DFT results

| Formula | Symmetry | System | experiment | Method | Remark | Result |
|---|---|---|---|---|---|---|
| As5Ga4In2P | Pmm2 | uniaxially strained by -2.4% along [001] | - | HSE06 | - | length of lattice vector a 4.119 Å; lattice constant b 12.35 Å; cell parameter along the c axis 5.662 Å; calculated density 5.268 g/cc; average nearest-neighbor distance 2.452 Å; minimum distance from Ga to its nearest neighbors 2.371 Å |
| Al2Cu2O3S | Cm | - | - | r2SCAN | - | calculated E_g (direct) 0.666 eV |
| AsGa3PSb | Cm | - | - | PET-OMat-S (machine-learned potential) | without LO-TO splitting | highest-frequency Γ mode without LO–TO splitting 333 cm⁻¹ |
| CoZn2 | P-3m1 | - | - | PET-OMat-S (machine-learned potential) | - | Hill-averaged shear modulus G_H 30.33 GPa; Young's modulus (Voigt–Reuss–Hill average) 83.05 GPa; C11 161.7 GPa; C12 83.83 GPa; C13 68.21 GPa; C33 188.3 GPa |
| InN4Sc2Y | Cmmm | -0.5% equibiaxial strain in (001) | - | WC | - | strain energy E_s 0.958 meV atom⁻¹; average in-plane stress (σ_xx + σ_yy)/2 (tensile > 0) -2.072 GPa |
| Al2GaP2Sb | Cm | - | - | MGGAC | - | electron effective mass 0.36 m_0 |
| As2NbZr | P63mc | - | - | r2SCAN+D3(BJ) | - | formation energy per atom -1.0 eV per atom |
| bcc In | - | - | In (I4/mmm): volume = 26.02 Å³/atom (diffraction) | rev-vdW-DF2 | - | atomic volume 27 A^3/atom |
| GeTiV | I4/mmm | uniaxially strained by -0.5% along [100] | - | HSEsol | - | density of states within about 0.2 eV of the Fermi energy 0.397 states/eV per atom; strain energy E_s 0.023 meV atom⁻¹; σ_uniaxial (tensile > 0) 0.083 GPa |
| HLuSeTe | Pm | - | - | rVV10 | - | incompressibility 25 GPa |
| Ti2As | P-62m | - | - | PET-MAD-S 1.6 (machine-learned potential) | - | atomic volume 16 A^3/atom |
| Ca2CuZn3 | R-3m | - | - | HSE06 | - | lowest zone-center optical phonon frequency (negative if imaginary) 90.21 cm⁻¹ |
| CrNb5 | Cmmm | under 20 GPa | - | PBEsol | without LO-TO splitting | highest-frequency Γ mode without LO–TO splitting 283 cm⁻¹ |
| CaLi4N2 | I41/amd | - | - | PBEsol | - | ε_s 13 |
| ScRhAu4 | C2/m | - | - | PBEsol | - | aggregate compressional wave velocity V_P 3.920 km s⁻¹; transverse sound velocity v_t of the polycrystalline aggregate 1.795 km s⁻¹; Debye temperature derived from elastic moduli 236.2 K |
| MnGa2S2O2 | C2 | - | - | LDA | not the ground state | formation energy per atom -1.3 eV per atom |